At the DFT-r2SCAN level, Rb2NaInI4 [P2/m] (-0.75% biaxial strain in the (100) plane) shows an average volume per atom of 44.2 Å^3/atom. At the DFT-r2SCAN level, monoclinic Ga$_{2}$S$_{3}$ shows an average volume per atom of 21.9 Å^3/atom. Measurements on Ga2S3 (Cc) find a volume of 21.34 Å³/atom (294 K, diffraction). According to optB88-vdW, Ru$_{2}$LaGeP [I4mm, #107] has an average volume per atom of 18.3 Å^3/atom. At the AM05 level, Pt5Sn [C2/m] shows an average volume per atom of 15.6 Å^3/atom. According to r2SCAN-L, TlP [I4/m, #87] (pressure: 1 GPa) has an average volume per atom of 26.6 Å^3/atom. At the DFT-PBEsol level, beta-NaS [P6$_{3}$/mmc, #194] (biaxial ε$_{∥}$ = +2%, (0001) plane) shows an average volume per atom of 22.2 Å^3/atom. Experimentally, unstrained NaS (R-3m) has a volume of 26.23 Å³/atom (diffraction). At the DFT (LDA) level, SnHgAg$_{2}$STe$_{3}$ [Cm, #8] (pressure: 6 GPa) shows an average volume per atom of 26.0 Å^3/atom. According to DFT-r2SCAN, LaGeAl [P$\bar{6}$m2, #187] has an average volume per atom of 23.7 Å^3/atom. Experimentally, LaGeAl (I41md) has a volume of 23.23 Å³/atom (diffraction).